Calculated properties

PET-OMAD-S+D3(BJ) (machine-learned potential) predicts that cubic indium(III) nitride (#216) (+1.2% biaxial strain in the (001) plane) has an atomic volume of 15.3 A^3/atom. As measured, unstrained InN (P63mc) has a volume of 15.39 Å³/atom (diffraction).
PBEsol gives orthorhombic LaTaN2O (#26) an atomic volume of 13.1 A^3/atom.
PET-OMat-S (machine-learned potential) gives rhombohedral NiAu5Sn6 (#148) an atomic volume of 22.7 A^3/atom.
r²SCAN predicts that tetragonal TaAg2Al3 (#99) has an atomic volume of 16.5 A^3/atom.
SevenNet-l3i5 (machine-learned potential) predicts that Ti4Mn (I4/m) has an atomic volume of 15.5 A^3/atom.
PBEsol predicts that orthorhombic diboron trisulfide (#36) (+0.5% uniaxial strain along [100]) has an atomic volume of 14.0 A^3/atom. As measured, unstrained B2S3 (P21/c) has a volume of 20.04 Å³/atom (diffraction).
PET-OMAD-S (machine-learned potential) gives orthorhombic Ag2HgSnS2Se2 (#42) (-1.2% biaxial strain in the (001) plane) an atomic volume of 25.4 A^3/atom.
PET-OMat-S (machine-learned potential) gives hexagonal LuCuSi (#186) (+1% biaxial strain in the (0001) plane) an atomic volume of 17.3 A^3/atom. In the lab, unstrained LuCuSi (P63/mmc) shows a volume of 17.33 Å³/atom (diffraction).
HSEsol predicts that cubic Ba2AlAsO6 (#225) has an atomic volume of 11.4 A^3/atom.
LDA predicts that rhombohedral BaBi2S4 (#166) has an atomic volume of 26.4 A^3/atom.
rev-vdW-DF2 gives LaYInAl (F-43m) an atomic volume of 27.2 A^3/atom.
HSE06 gives tetragonal CaTi2Ir2 (#139) (at 5 GPa) an atomic volume of 18.6 A^3/atom.
AM05 gives orthorhombic ordered Hf0.5Ti0.5Ge2 (#38) (+2.4% biaxial strain in the (001) plane) an atomic volume of 17.2 A^3/atom.
SevenNet-0 (machine-learned potential) predicts that AgAl2O3Cl (Cm) has an atomic volume of 15.1 A^3/atom.
PBEsol gives orthorhombic ordered Mg3Si0.5Sn0.5 (#38) an atomic volume of 21.1 A^3/atom.
optB88-vdW predicts that cubic ScHfMo4 (#216) (at 10 GPa) has an atomic volume of 17.2 A^3/atom.
r²SCAN predicts that ilmenite-type LiAsO3 (R-3) has an atomic volume of 9.5 A^3/atom. In the lab, it shows a volume of 9.48 Å³/atom (diffraction).
LDA gives Mg3Y3Zn2Al (P-62m) an atomic volume of 21.6 A^3/atom.
r²SCAN gives trigonal Ga2AlSb3 (#156) an atomic volume of 29.1 A^3/atom.
SevenNet-l3i5 (machine-learned potential) predicts that trigonal InAl3N3As (#156) (remark: doubtful: it relaxed to a cell whose proportions differ from the given one's by over 8%) has an atomic volume of 14.2 A^3/atom.
r²SCAN predicts that hexagonal Y3CuPd2In3 (#174) has an atomic volume of 21.5 A^3/atom.
r²SCAN predicts that rhombohedral C9Si (#160) has an atomic volume of 6.6 A^3/atom.
r²SCAN predicts that NaIrF6 (R-3) (-1.5% uniaxial strain along [1-100]) (remark: doubtful: two programs disagree under PBEsol) has an atomic volume of 14.4 A^3/atom.
PBEsol gives rhombohedral B2NAs (#160) an atomic volume of 9.6 A^3/atom.
PET-OMat-S (machine-learned potential) predicts that tetragonal beryllium chloride (#122) has an atomic volume of 22.1 A^3/atom. In the lab, BeCl2 (Ibam) shows a volume of 22.58 Å³/atom (diffraction).
PBEsol predicts that tetragonal Mo7Au (#123) has an atomic volume of 15.6 A^3/atom.
PET-OMat-S (machine-learned potential) gives tetragonal CaCuMnGe2 (#119) an atomic volume of 18.1 A^3/atom.
PET-OMat-S+D3(BJ) (machine-learned potential) gives orthorhombic Cs2PtSTe (#44) an atomic volume of 33.0 A^3/atom.
r²SCAN predicts that orthorhombic carbon dioxide (#20) has an atomic volume of 7.8 A^3/atom. Experiment gives CO2 (Pa-3) a volume of 14.82 Å³/atom (150 K, diffraction).
PET-OMat-S (machine-learned potential) gives orthorhombic NaBeN (#64) an atomic volume of 11.2 A^3/atom.
r2SCAN+SOC gives Cd2Hg2ZnS5 (Cm) an atomic volume of 24.2 A^3/atom.
PBEsol predicts that trigonal CsKZrF6 (#149) (-4.5% biaxial strain in the (10-10) plane) has an atomic volume of 21.8 A^3/atom.